Computed values

Crystal & Symmetry & Method & Remark & V/N [Å^3/atom] & expt. \\
\hline
Gd$_4$GaSbS$_9$ & Aea2, No. 41 & rVV10 & - & 22.9 & volume 22.16 Å³/atom (293 K, diffraction) \\
Ba$_3$ThSe$_7$ & Imm2, No. 44 & RPBE & - & 33.7 & - \\
zircon-type YbVO$_4$ & - & rev-vdW-DF2 & - & 13.1 & volume 12.87 Å³/atom (diffraction) \\
CsCl-type CsI & Pm$\bar{3}$m, No. 221 & r²SCAN & - & 49.0 & volume 47.62 Å³/atom (diffraction) \\
GdN & Fm-3m & r²SCAN & - & 15.6 & volume 15.62 Å³/atom (diffraction) \\
tetragonal Mn$_2$Sb & - & r²SCAN+D3 & D3 may have made this false & 19.0 & volume 18.17 Å³/atom (diffraction) \\
spinel ZnCr2S4 & Fd-3m & BEEF-vdW & - & 18.4 & volume 17.72 Å³/atom (diffraction) \\
thortveitite-type Mn$_2$P$_2$O$_7$ & C2/m, No. 12 & PBE+U & - & 12.0 & volume 11.45 Å³/atom (diffraction) \\
TmZn & Pm-3m & r²SCAN0 & - & 21.5 & volume 21.70 Å³/atom (diffraction) \\
Bi3O4Cl & C2/c & LAK & - & 19.9 & volume 18.66 Å³/atom (293 K, diffraction) \\
CuFeSe$_2$ & P$\bar{4}$2m, No. 111 & r²SCAN+D3 & D3 may have made this false & 20.7 & CuFeSe2 (P-42c): volume 21.12 Å³/atom (diffraction) \\
HoN & Fm-3m & PBE0 & - & 14.3 & volume 14.44 Å³/atom (diffraction) \\